CsRb₂MgI₅ (cesium rubidium magnesium iodide) in Immm, No. 71; WC; calculated minimum direct band gap 3.018 eV
stannite Cu₂ZnSiTe₄; SCAN+rVV10; E_form -0.16 eV per atom
Y-Au compound Y₃Au₂ in Cmmm, No. 65; PET-OMAD-S (machine-learned potential); G_VRH 21.27 GPa; E_VRH 57.20 GPa; Voigt-Reuss-Hill Poisson ratio ν_VRH 0.345; speed of sound (longitudinal, polycrystalline) 3.229 km/s; transverse sound velocity vt of the polycrystalline aggregate 1.573 km/s; Debye temperature from elastic constants 178.7 K
BaSiCl₆ in Fm3̄m, No. 225; MS-PBEl; calculated Eg 3.54 eV
NaMnSb (sodium manganese antimonide) in P4/nmm, No. 129, -1.5% uniaxial strain along [100]; GGA-PBEsol; calculated Eg 0.44 eV
CsRb₂ReO₄ (cesium rubidium rhenium oxide) in I4̄, No. 82, +2.4% biaxial strain in the (001) plane; r²SCAN; E_strained − E_unstrained 4.058 meV/atom; average in-plane stress (σxx + σyy)/2 (tensile > 0) 1.218 GPa
ordered Si₀.₅Ge₀.₁Sn₀.₄ in I4̄m2, No. 119, at 4 GPa; SCAN; volume per atom 24.7 Å3/atom
Ag-Cu-Al compound Ag₂Cu₃Al₂ in C2/m, No. 12, -3% uniaxial strain along [001]; HSE12; electronic density of states near the Fermi level (within about 0.2 eV) 0.235 states/eV per atom; E_strained − E_unstrained 3.199 meV/atom; tension-positive uniaxial stress -1.144 GPa
wurtzite GaN in P63mc; LDA; volume per atom 11.2 Å3/atom; vs experiment: volume 11.52 Å³/atom (diffraction)
Ag2PS4 in I-42m; PET-OMat-S (machine-learned potential); volume per atom 24.3 Å3/atom
ordered Mg₀.₇₅Zn₀.₂₅O in P4/nmm, No. 129, -2.25% biaxial strain in the (001) plane, other dimensions held; GGA-PBEsol; E_strained − E_unstrained 13.20 meV/atom; average in-plane stress (σxx + σyy)/2 (tensile > 0) -10.29 GPa
MgCd₃HgSeTe₄ in Cm, No. 8; PET-OMAD-S (machine-learned potential); G_VRH 12.59 GPa; E_VRH 34.23 GPa; highest Γ-point phonon frequency of the simulation cell 252.7 1/cm; mixing energy relative to Cd₄HgSeTe₄ and Mg₄HgSeTe₄ in the Imm2 structure 6.097 meV/atom; Voigt-Reuss-Hill Poisson ratio ν_VRH 0.359; speed of sound (longitudinal, polycrystalline) 3.136 km/s
Hf4AgCu in P4/mmm; BLYP (remark: doubtful: it includes the strain energy of another functional's geometry); E_form -0.14 eV per atom
K₃O₄Br in I4/mmm, No. 139; GGA-PBEsol; volume per atom 22.0 Å3/atom
MgGa2Se3Te in P1, -0.75% uniaxial strain along [010]; r²SCAN; cell length a 5.844 Å; unit-cell edge length b 5.901 Å; c-axis lattice parameter 6.833 Å; mass per unit volume 4.590 g/cm3; mean nearest-neighbour distance 2.476 Å; minimum distance from Se to its nearest neighbors 2.425 Å
La₃MgN (lanthanum magnesium nitride) in P4/mmm, No. 123, on the lattice of La3ZnN; r²SCAN; mean nearest-neighbour distance 2.594 Å; average nearest-neighbor distance at the 8-coordinate Mg site 3.270 Å